Computed values

| crystal | space group | case | method | remark | result | measured |
|---|---|---|---|---|---|---|
| AlCrF6 | R-3 | temperature: 300 | Boltzmann equation in PET-OMat, on a structure that the potential relaxed and DFT didn't | without scattering by spins | MLIP-BTE κ_l ∥ b at room temperature 8.96 W/mK; c-axis phonon thermal conductivity κ_ph at room temperature (Boltzmann transport equation, MLFF) 13.41 W/mK | - |
| RhPTe | P2₁3 | temperature: 600, bands: hse06, carriers: electrons, doping: 21 | r²SCAN's bands fitted to HSE06's (with spin-orbit coupling) | - | HSE06+SOC band gap of the bands used 1.16 eV | - |
| Cs₄VSe₄ | P4₂/nmc | - | HSE06 | - | calculated E_gap 1.79 eV | - |
| tantalum diselenide | R3̄m | - | optB86b-vdW | - | atomic volume 22.3 Å^3/atom | TaSe2 (P63/mmc): volume 21.75 Å³/atom (diffraction) |
| Si₃F₁₀ | C2 | - | HSE06 | - | formation enthalpy -3.14 eV per atom | - |
| LaNiAsO₆ | P6₃22 | - | r²SCAN | - | shear elastic modulus 63 GPa | - |
| CaZr(AsO₄)₂ | I4̄m2 | - | HSE06 | - | lattice contribution to the a-axis thermal conductivity at room temperature (HSE06 + BTE) 7.29 W/mK; HSE06 phonon thermal conductivity in the b direction at room temperature from Boltzmann transport theory 7.29 W/mK; lattice thermal cond. κ_latt ∥ c (T = 300 K, HSE06, Boltzmann eq.) 10.89 W/mK; Λ_50 at room temperature (phonon BTE, HSE06) 27.9 nm; HSE06-BTE average κ_lat at room temperature with no isotope scattering 8.53 W/mK; relative weight of the four-phonon channel in the scattering of phonons that carry heat, from HSE06-based Boltzmann transport at room temperature 5.2 % | - |
| Mg₃BiN | P6₃/mmc | - | Meep, on r²SCAN | - | WGP ER (λ = 365 nm) 41.6 dB; 365 nm transmittance as a wire-grid polarizer 62 % | - |
| NaLi₂BaYCd₂Sb₄(102) surface | P2₁/m | - | r²SCAN | - | surface formation energy 0.45 J/m2 | - |
| La₂MgPd | P4/mmm | - | r²SCAN | - | atomic volume 28.1 Å^3/atom | - |
| BiIrSe₃ | Pnma | temperature: 300 | r²SCAN+rVV10 | - | κ_ph ∥ c (300 K, BTE, r2SCAN) 1.93 W/mK | - |
| ScRhO₃ | R3c | temperature: 300, grain: 20, mass of: Sc, mass: 102.9 | Boltzmann equation in r²SCAN, with Sc's mass set to 102.9 | - | average lattice thermal conductivity at room temperature for a grain size of 20 nm (BTE, r2SCAN, atomic mass of one element modified) 5.89 W/mK | - |
| Li3Rh | P63/mmc | - | HSE06, intrinsic part, bands filled at 300 K | - | HSE06 SHC 327 ħ/e S/cm; SHC for spin along the spin-current direction (HSE06) 24 ħ/e S/cm | - |
| LaPo | Fm-3m | - | r²SCAN | - | calculated E_gap 0.00 eV | - |
| LiSr₂InB₄O₁₀ | P2₁/c | - | r²SCAN | - | ρ 4.07 g cm⁻³; energy above the lowest-energy combination of other phases 5 meV/atom; cohesion energy 6.10 eV per atom | - |
| gallium arsenate | I4₁md | - | HSE06 | - | calculated min. direct gap 2.39 eV | - |
| lithium niobite | P6₃/mmc | - | DD-r²SCANH with spin-orbit coupling | - | calculated E_gap 2.44 eV | - |
| Ba₂MnTiO₆ | Fm3̄m | - | r²SCAN+U | - | shear elastic modulus 119 GPa; Young's modulus (Y) 291 GPa | - |
| 3R-molybdenum disulphide | R3m | temperature: 300 | r²SCAN+D4 | - | maximum directional lattice thermal conductivity at room temperature from the Boltzmann transport equation with r2SCAN 101.48 W/mK; average LTC at room temperature excluding isotope scattering, from r2SCAN Boltzmann transport calculations 80.82 W/mK; four-phonon scattering rate of heat-carrying phonons normalized to their total rate at room temperature (Boltzmann equation, r2SCAN functional) 2.1 %; phonon mean free path at 50% cumulative lattice thermal conductivity at room temperature (BTE, r2SCAN) 148.4 nm; phononic thermal conductivity κ_ph parallel to the crystallographic a axis at room temperature from the BTE at the r2SCAN level 101.48 W/mK; κ_L along b at room temperature (r2SCAN, phonon BTE) 101.48 W/mK | MoS2 (P63/mmc): thermal conductivity 50 W/(m K) (in the basal plane, bulk) |
| K3Pb5ThF17 | P1 | - | HSE06 | - | calculated E_gap 5.46 eV | - |
| CaIn₄Sn₄(301) surface | I4/mmm | - | r²SCAN | - | work function 3.81 eV | - |
| ZnCo₂Se₄ | P3m1 | - | r²SCAN+rVV10 | - | atomic volume 20.3 Å^3/atom | - |
| ordered Hf₀.₅Zr₀.₅N | R3̄m | - | r²SCAN | - | atomic volume 11.8 Å^3/atom | - |
| Be₁₆BC₇ | Fm3̄m | compare: mixture | BEEF-vdW against the same mixture relaxed again | - | E(compound) − E(competing-phase mixture) in BEEF-vdW 36 meV/atom | - |
| cubic perovskite SrTaO₃(310) surface | - | - | r²SCAN | - | surface formation energy 1.16 J/m2 | - |
| Tl₆Ti₂O₆S | Pmmn | - | r²SCAN+rVV10 | - | max. AOFM for longitudinal acoustic waves 448.85 10⁻¹⁵ s³/kg; maximum Brillouin figure of merit n⁷p²/(ρv) 2370 10⁻⁹ m² s/kg; pressure derivative of the average refractive index (dn/dP) 83.67 10⁻³ per GPa; stress-optical constant C_max 59.88 per TPa | - |
| hexagonal rhenium diboride | P6₃/mmc | spin-orbit: if heavy | the bands' velocities (r²SCAN, with PBEsol's spin-orbit correction) | - | ħω_p (r2SCAN, incl. any SOC correction) 6.10 eV | - |
| NbO-type molybdenum mononitride | - | - | r²SCAN | - | shear elastic modulus 207 GPa; Young's modulus (Y) 515 GPa | MoN (P63mc): shear modulus 190 GPa (ultrasonic sound velocities) |
| MoO3 | Ama2 | carriers: holes | PBEsol, with the gap widened to HSE06's | - | high-frequency dielectric constant with the band gap corrected to the HSE06 value 4.9; static dielectric constant with the band gap corrected to the HSE06 value 20.8 | - |
| CuRhO₂ | Pmna | - | r²SCAN+U | - | formation enthalpy -0.67 eV per atom | - |
| Ba3GaN3 | P63/m | - | r²SCAN | - | ρ 5.42 g cm⁻³; energy above the lowest-energy combination of other phases -11 meV/atom; cohesion energy 4.02 eV per atom | - |
| hydrogen fluoride | Cmc2₁ | - | r²SCAN+rVV10 | - | atomic volume 8.2 Å^3/atom | - |